Computed values

orthorhombic MnCrSe2 (Pmc21)
functional: r2SCAN+rVV10
remark: the magnetic order is undecided
maximum on-site magnetic moment: 4.22 μB
magnetisation μ0M: 0.12 T
magnitude of the spin polarisation P at the Fermi energy: 100 %
E(lowest non-FM order) − E(FM): -26 meV per magnetic atom

trigonal MgMoO4 (P3121)
functional: G0W0 with the Bethe-Salpeter equation (from r2SCAN)
calculated optical energy gap from BSE on top of G0W0: 4.55 eV
lowest direct exciton energy (G0W0+BSE): 4.57 eV
calculated exciton binding energy included in the optical gap: 3.34 eV
experiment: MgMoO4 (C2/m): band gap = 4.97 eV (single crystal, optical absorption edge)